- gallium monosulfide (space group #186), freestanding sheet, 1L: PBE+D3(BJ) theoretical E_g 2.55 eV [observed: GaS (2H hexagonal, P63/mmc): band gap 2.7 eV (few layers, 5 layers, spectroscopic imaging ellipsometry)]
- zinc-blende HfC (space group F-43m), (110) surface, 10.7 Å film: HSE06 hybrid DFT theoretical E_g 0.83 eV
- cubic CaTiO3 (space group Pm-3m): B3LYP theoretical E_g 3.74 eV [observed: CaTiO3 (perovskite, Pnma): band gap 3.56 eV]
- ordered In0.25Ga0.75S, freestanding sheet: GGA-PBEsol theoretical E_g 2.24 eV
- GaBNAs (space group #187): r²SCAN+rVV10 theoretical E_g 0.82 eV
- ordered Hf0.5Zr0.5S2 (space group #12): HSE06@PBE theoretical E_g 1.89 eV
- CuPt-ordered GaP0.5As0.5: GGA-PBE theoretical E_g 0.72 eV [observed: GaP0.5As0.5 (alloy, F-43m): band gap 2.0 eV (300 K)]
- MgHg2STe2(11-20) slab (space group #156), film thickness 6.7 Å: r2SCAN meta-GGA theoretical E_g 1.37 eV
- zirconium tin selenide ZrSn3Se8 (space group #164): optB88-vdW theoretical E_g 0.00 eV
- WMoGeSi3 (space group Pm): GGA-PBEsol theoretical E_g 0.00 eV
- In2Al2P3As (space group Pmm2): GW (G0W0@PBE) theoretical E_g 1.90 eV
- SiGe (space group R3m): GGA-PBE theoretical E_g 0.38 eV [observed: Si0.5Ge0.5 (alloy, amorphous): optical gap 1.45 eV (film, hydrogenated a-Si,Ge:H, about 50 at.% Ge, glow discharge, Tauc plot)]